formula  space group  system  functional  remark  work function [eV]  expt.
Sc3Sb2S (11-20)  P-3m1, #164  7.8 Å thick film  optB88-vdW  -  4.21  -
MnFe5Ni4 (1 1 0)  P4mm, #99  6.9 Å thick film  HSE06 hybrid DFT  -  4.27  -
LaIr4Ge6  -  (001)-oriented film, ca. 9 Å thick, in the ordered crystal's own setting, outermost Ge sites occupied by Sn  SG4  -  4.39  -
In2Sn7 (0001)  P-31m, #162  8.6 Å thick film  DFT (PBEsol)  -  3.88  -
Pd8CuIn2  -  (100)-oriented film, ca. 13 Å thick, in the ordered crystal's own setting, outermost In sites occupied by Ga  r2SCAN meta-GGA  -  4.78  -
Fe4PtNi  -  (110)-oriented film, ca. 8 Å thick, in the ordered crystal's own setting, outermost Fe sites occupied by Cu  DFT (PBEsol)  -  4.98  -
GeSiCSn  Pmm2  (100) surface, 5.4 Å film  HSE06 hybrid DFT  -  4.56  -
MnCo3 (0001)  R-3m, #166  15.8 Å thick film  r2SCAN meta-GGA  doubtful  5.09  -
TiMnIrZn  -  (110)-oriented film, approx. thickness 8 Å, Ta instead of the outermost Ti  r2SCAN meta-GGA  doubtful  4.63  -
UFe4Sn2 (1 0 0)  P42/mnm, #136  10.6 Å thick film  r2SCAN meta-GGA  doubtful  4.15  -
Ta2Mo (10-10)  P-3m1, #164  11.9 Å thick film  r2SCAN+SOC  -  4.04  -
NbRh4Al5 (1 1 0)  P4/mmm, #123  8.3 Å thick film  DFT (PBEsol)  -  4.75  -
VWMoRu (1 1 0)  F-43m, #216  10.8 Å thick film  r2SCAN meta-GGA  -  4.82  -
PdTeI (0 0 1)  P42/mmc, #131  8.4 Å thick film  DFT-LDA  -  4.96  -
CaMgPd (1 0 0)  Pnma, #62  14.5 Å thick film  r2SCAN+SOC  -  3.74  -
Au3In2Bi2 (0 0 1)  C2/m, #12  17.2 Å thick film  SG4  -  3.78  -
Pt (platinum)  I4/mmm, #139  (1 1 0) surface, 21.3 Å thick film  OFR2  -  5.52  Pt (Fm-3m): work function = 5.4 eV ((110) face)
Ta6Nb  -  (100)-oriented film, ~10 Å slab cut parallel to {210} of the cubic parent structure, with V occupying the outermost Ta sites  DFT (PBEsol)  -  4.20  -
Ca3ZnAl3Ge2 (10-10)  P-62m, #189  18.1 Å thick film  r2SCAN meta-GGA  -  2.86  -
MgYPd  -  (001) film, about 13 Å thick (on the ordered crystal's own axes)  HSE06 hybrid DFT  -  3.08  -
Nb4InTe4Se4 (0 0 1)  F-43m, #216  16.5 Å thick film  DFT (PBEsol)  -  4.89  -
L12 titanium trialuminide (1 1 1)  Pm-3m, #221  9.1 Å thick film  HSE06 hybrid DFT  doubtful  4.37  -
Ti2W (0 1 0)  P21/m, #11  8.9 Å thick film  N12  -  4.01  -
Mg3Y2Au4 (10-10)  P-3m1, #164  8.2 Å thick film  r2SCAN meta-GGA  -  3.41  -
BaPdCuGa2 (1 1 0)  P4/nmm, #129  6.5 Å thick film  HSE06 hybrid DFT  -  3.00  -
Mg4PtSi2 (11-20)  R-3m, #166  6.6 Å thick film  MVS  -  3.96  -
Y2HfGa2  -  (100) film, about 14 Å thick (on the ordered crystal's own axes)  r2SCAN meta-GGA  -  3.29  -
HgGaTeI  -  Ge substituting for Ga in a sheet, 1 in 9  r2SCAN meta-GGA  doubtful  4.36  -
BaMgIn3  -  (100)-oriented film, ca. 7 Å thick  DFT (PBEsol)  -  3.66  -
La4InTe3 (1 0 0)  I4/mmm, #139  6.4 Å thick film  r2SCAN+SOC  -  3.18  -
Ca5Ag (1 1 0)  P4/mmm, #123  8.0 Å thick film  DFT-LDA  -  1.93  -
HfVO4  P21/c  (001) surface, 4.9 Å film  DFT (PBEsol)  -  5.23  -